Simulation summary

| Formula | Space group | Case | Theory | Cell volume per atom [Å3/atom] | measured |
|---|---|---|---|---|---|
| CaRuN₃ | Cmcm | - | DFT (PBEsol) | 13.4 | - |
| Ag₂O | Pnma | - | DFT (r2SCAN) | 14.4 | Ag2O (Pn-3m): volume = 17.50 Å³/atom (diffraction) |
| Al₆C₃N₂ | R3̄m | +0.5% uniaxial strain along [1-100] | GAM | 11.2 | unstrained Al6C3N2 (R-3m): volume = 11.08 Å³/atom (diffraction) |
| CuAu-ordered CuInS₂ | P4̄m2 | -1.6% biaxial strain in the (001) plane | r²SCAN+D3(BJ) | 20.7 | unstrained CuInS2 (I-42d): volume = 21.20 Å³/atom (diffraction) |
| Ni₂CuPb | Pmmn | - | DFT (PBEsol) | 13.6 | - |
| Ni6AgAu | P4/mmm | spins ferromagnetic | DFT (PBEsol) | 12.0 | - |
| AgCu₂S₂O₁₀ | C2/m | -2% uniaxial strain along [010] | PET-OMat-S (machine-learned potential) | 13.4 | - |
| HfTi₃C₃Si | R3m | - | DFT (PBEsol) | 12.0 | - |
| rock-salt ScBi | Fm3̄m | - | DFT (LDA) | 25.3 | - |
| HfZr₅GaSb₂ | Amm2 | -3% biaxial strain in the (001) plane | DFT (PBEsol) | 20.5 | - |
| LaCu | P6₃/mmc | - | DFT (r2SCAN) | 26.2 | - |
| PbTaNbV₂O₁₁ | R3m | -1% biaxial strain in the (0001) plane | PET-MAD-S 1.6 (machine-learned potential) | 15.1 | - |
| In₂BiSbO₈ | Immm | - | MS1 | 13.1 | - |
| In8As7Sb | P-4m2 | - | SevenNet-0 (machine-learned potential) | 30.5 | - |
| HgIn₄Sb₄Se | R3m | - | PET-OMat-S (machine-learned potential) | 35.6 | - |
| ZnSc4As4S | R3m | -0.5% uniaxial strain along [11-20] | MACE-MPA-0+D3(BJ) (machine-learned potential) | 26.7 | - |